Computed values

DFT-PBE predicts that monoclinic ordered Sc0.25Al0.75N (space group C2/m, No. 12) (lattice parameters set to GaAl3N4 values) has a calculated direct gap Eg,dir of 2.888 eV. HSE03 gives CuInO2 (space group P63/mmc) (on the lattice of CuGaO2) a calculated direct gap Eg,dir of 3.170 eV. DFT-PBEsol predicts that ScGa2AlN4 (space group Pm) has a calculated direct gap Eg,dir of 2.782 eV. optB88-vdW gives WMoS4 (space group P-6m2) (at 0.5 GPa) a calculated direct gap Eg,dir of 1.477 eV. Experiment gives WMoS4 (alloy, P63/mmc) at ambient pressure a smallest direct gap of 1.92 eV (80 K, reflectance). WC predicts that tetragonal Ge1 Hf1 O4 (space group I-4m2, No. 119) has a calculated direct gap Eg,dir of 2.926 eV. DFT-PBEsol predicts that monoclinic Al3 As4 In3 P2 (space group Cm, No. 8) (-0.8% (010) biaxial strain) has a calculated direct gap Eg,dir of 1.005 eV. HSE06@PBE gives rhombohedral H2 O3 Si2 (space group R-3, No. 148) a calculated direct gap Eg,dir of 8.257 eV. PBE+D3(BJ) gives α-CuAlCl4 (+1% strain along the [001] axis, no transverse cell relaxation) a calculated direct gap Eg,dir of 2.704 eV. In experiments on unstrained CuAlCl4 (P-42c), the optical gap is 4.3 eV (powder, diffuse reflectance edge). DFT-PBE predicts that ferroelectric LiTaO3 (space group R3c) (+1.2% biaxial strain in the (0001) plane) has a calculated direct gap Eg,dir of 3.814 eV. When unstrained LiTaO3 (R3c) is measured, the smallest direct gap is 4.9 eV (298 K). DFT-r2SCAN gives TiSiC2 (space group P3m1) a calculated direct gap Eg,dir of 1.663 eV. GW (G0W0@PBEsol) gives orthorhombic ordered Ti0.5Hf0.5O2 (space group Cmmm, No. 65) (lattice parameters set to GeHfO4 values) a calculated direct gap Eg,dir of 3.994 eV. DFT-r2SCAN gives tetragonal potassium copper hydride KCuH3 (space group I4/mcm, No. 140) (uniaxially strained by -1.2% along [110]) a calculated direct gap Eg,dir of 0.441 eV. HSE06@PBE gives monoclinic La8 N4 S3 Se3 (space group Pm, No. 6) (-2.25% (001) biaxial strain, out-of-plane dimension fixed) a calculated direct gap Eg,dir of 2.368 eV. DFT-PBE predicts that PbS2O5 (space group P21/c) (+2% biaxial strain in the (001) plane) has a calculated direct gap Eg,dir of 3.686 eV. DFT-PBEsol predicts that W2STe3 (space group P-3m1) (remark: doubtful: the gap is so narrow that the bands may be crossed or inverted) has a calculated direct gap Eg,dir of 0.981 eV. PBEsol0 gives monoclinic Ge2 S1 Se3 Sn2 (space group Pm, No. 6) (uniaxially strained by -1.2% along [100]) a calculated direct gap Eg,dir of 1.889 eV.